At the PBEsol+D3(BJ) level, a nanosheet of thallium gallium disulfide (TlGaS2) (lattice parameters set to TlGaSe2 values) (remark: doubtful) shows an E_vac − E_VBM of 5.95 eV.
At the r2SCAN level, Chevrel phase Mo6InS8 (biaxially strained by -2.25% in the (0001) plane, cell otherwise fixed) shows a strain energy Es of 9.234 meV atom⁻¹ and a mean in-plane stress (negative in compression) of -3.831 GPa.
According to PBEsol, CdAl (space group R-3m) has a ρ of 6.142 g/cm3, a mean nearest-neighbour distance of 2.945 Å, an a-axis lattice constant of 2.945 Å, a c-axis length of 15.05 Å and a Cd-site bond length averaged over the 12 nearest neighbours of 2.988 Å.
According to PBE+D3, InBNP (space group P3m1) (P = 12 GPa) has a lowest Γ-point phonon frequency excluding acoustic modes (imaginary reported as negative) of 122.8 cm⁻¹.
According to PBEsol, ErBi2O4Cl (space group P4/mmm) has a mean atomic volume of 16.2 Å^3/atom. When ErBi2O4Cl (P4/mmm) is measured, the volume is 16.37 Å³/atom (diffraction).
At the rev-vdW-DF2 level, TaReSe3Te (space group P3m1) shows a ΔHf of -0.31 eV/atom.
According to PBE, In2WO6 (space group P42/mnm) (under biaxial strain of +1% in the (001) plane) has a mean atomic volume of 12.9 Å^3/atom.
At the PBEsol level, MgTiGeO5 (space group Amm2) (biaxially strained by +4.5% in the (100) plane, cell otherwise fixed) shows a strain energy Es of 52.16 meV atom⁻¹ and a mean in-plane stress (negative in compression) of 14.93 GPa.
According to PBEsol, WNi (space group P4/mmm) (under biaxial strain of -3.6% in the (001) plane) (remark: without LO-TO splitting) has a top zone-centre optical mode of 258 cm⁻¹.
At the r2SCAN level, γ-titanium aluminide shows a density of electronic states g(E) within roughly 0.2 eV on either side of the Fermi level of 0.800 states/eV per atom, an average band velocity magnitude at EF of 4.082 10⁵ m/s, a Drude ħω_p (rms average over x, y and z) of 4.974 eV, a Drude ħω_p (ab-plane component) of 5.170 eV, a Drude ħω_p (c-axis component) of 4.559 eV and a direction-averaged ρλ of 9.184 10⁻¹⁶ Ω m².
At the HSE06@PBE level, tin monoxide (SnO) (space group Pmn21) shows a calculated Eg of 2.16 eV. As measured, SnO (P4/nmm) has a band gap of 0.7 eV (indirect, approximate).
At the optB88-vdW level, a sheet of NbMoSe4 (remark: doubtful: it includes the strain energy of another functional's geometry) shows a ΔHf of -0.66 eV/atom.
According to r2SCAN, CuIn5S4Se4 (space group Cmm2) (-3% uniaxial strain along [010]) has an a-axis lattice constant of 7.981 Å, a length of lattice vector b of 7.952 Å, a c-axis length of 11.53 Å, a ρ of 4.910 g/cm3, a mean nearest-neighbour distance of 2.461 Å and a minimum first-shell distance around In of 2.449 Å.
According to HSE06@PBE, YGaAl4N6 (space group Cm) (biaxially strained by +4.5% in the (100) plane, cell otherwise fixed) has a calculated smallest direct gap of 3.440 eV.
At the PBE level, TaSSe (space group P-6m2) (remark: doubtful: it includes the strain energy of another functional's geometry) shows an energy per atom referenced to the P63mc atomic arrangement of 5.244 meV atom⁻¹.
At the PBE level, SrBiNO2 (space group I4/mcm) (at 2.5 GPa) shows a mean atomic volume of 15.6 Å^3/atom.
According to HSE06@PBE, Tl2In2IClBr2 (space group P4mm) (-1.2% strain applied along the [110] axis) has a calculated Eg of 2.07 eV.
At the r2SCAN level, HfNb3O8 (space group Pmmm) (under biaxial strain of +1.6% in the (001) plane) shows an a-axis lattice constant of 3.069 Å, a length of lattice vector b of 6.974 Å, a c-axis length of 6.884 Å, a ρ of 6.595 g/cm3, a mean nearest-neighbour distance of 2.050 Å and a minimum first-shell distance around Hf of 2.071 Å.
At the PBEsol level, a nanosheet of VHfS2Se2 (ε_biax = +1% in plane) shows a magnetization M of 0.18 μ_B/atom.
At the PBEsol level, NiAs-type MgTe (space group P63/mmc) (-2% biaxial strain in the (10-10) plane) shows an εs of 17.6. Experimentally, unstrained MgTe (β, wurtzite, P63mc) has a static permittivity of 6.1.
At the rSCAN level, Te (space group Pm-3m) (+2% biaxial strain in the (001) plane) (remark: doubtful) shows a strain energy Es of 7.915 meV atom⁻¹.
At the LDA+SOC level, InB2N3 (space group C2/m) (remark: doubtful: it includes the strain energy of another functional's geometry) shows a ΔHf of -0.56 eV/atom.
According to LDA, Al (space group Fm-3m) has a bulk modulus K of 85 GPa. When it is measured, the bulk modulus is 70 GPa (approximate).
At the PBEsol level, Ge7Sn (space group Cm) (remark: doubtful) shows a density of electronic states g(E) within roughly 0.2 eV on either side of the Fermi level of 0.035 states/eV per atom.